Simulation summary

r2SCAN+D3(BJ) predicts that SbF4 (P1, No. 1) has an atomic volume of 14 Å3/atom. When SbF4 (P21/c) is measured, the volume is 15.59 Å³/atom (diffraction).

PET-OMat-S (machine-learned potential) predicts that Os2Bi2O7 (Fd-3m, No. 227) has an atomic volume of 13 Å3/atom.

MACE-MPA-0 (machine-learned potential) gives Y4Ti3O12 (R-3) an atomic volume of 12 Å3/atom.

r²SCAN gives Ti3CoBi (P21/m) an atomic volume of 18 Å3/atom.

r²SCAN predicts that Ag3Ni6Ru (P3m1, No. 156) has an atomic volume of 13 Å3/atom.

MACE-MPA-0 (machine-learned potential) gives Cr7S8 (C2/m, No. 12) (remark: not the ground state) an atomic volume of 16 Å3/atom.

r²SCAN gives Al3NiNb2 (P6_3/mmc, No. 194) (+2.4% isotropic strain within the (10-10) plane) an atomic volume of 15 Å3/atom.

SCAN+rVV10 gives Rb3ClBr2 (P-3m1, No. 164) an atomic volume of 38 Å3/atom.

GFN1-xTB (tight binding) gives W7Nb (P4/mmm, No. 123) (uniaxial strain ε = +3.6% along [110]) an atomic volume of 17 Å3/atom.

r²SCAN predicts that Be4Zn2Se5Te (P3m1) (-0.5% biaxial strain in the (0001) plane) has an atomic volume of 20 Å3/atom.

PBEsol gives C15 Be2Ta an atomic volume of 11 Å3/atom.

r²SCAN predicts that AuAg3Se2 (R32, No. 155) has an atomic volume of 22 Å3/atom. Measurements on AuAg3Se2 (I4132) find a volume of 20.62 Å³/atom (diffraction).

rVV10 gives Hf4Se7Te (P3m1) an atomic volume of 26 Å3/atom.

rVV10 gives CI4 (C2/c) (at 8 GPa) an atomic volume of 27 Å3/atom.

r²SCAN predicts that ordered MgS0.5Se0.5 (I-42d, No. 122) has an atomic volume of 24 Å3/atom.

r2SCAN+D3(BJ) gives C2H4N2Se2 (P2_1/c, No. 14) an atomic volume of 13 Å3/atom.

CHGNet 0.3.0 (machine-learned potential) predicts that ReMnCd2O6 (Fm-3m, No. 225) has an atomic volume of 13 Å3/atom.

HSE06 gives GaCaAsO (P6_3mc, No. 186) an atomic volume of 19 Å3/atom.

MACE-MPA-0 (machine-learned potential) predicts that HfLa2CaO6 (R-3, No. 148) has an atomic volume of 15 Å3/atom.

PBEsol gives Mo5Ag3 (Cmm2) an atomic volume of 16 Å3/atom.

r²SCAN predicts that ZrGe (Pnma) has an atomic volume of 19 Å3/atom.

PBEsol gives Fe5Ge (Cmmm, No. 65) (remark: doubtful: it relaxed to a cell whose proportions differ from the given one's by over 8%) an atomic volume of 11 Å3/atom.

LDA predicts that Pb2Ag2Sr (P4/nmm, No. 129) has an atomic volume of 26 Å3/atom.

PET-OMAD-S (machine-learned potential) predicts that Ba2PbBr3I3 (P-6) has an atomic volume of 34 Å3/atom.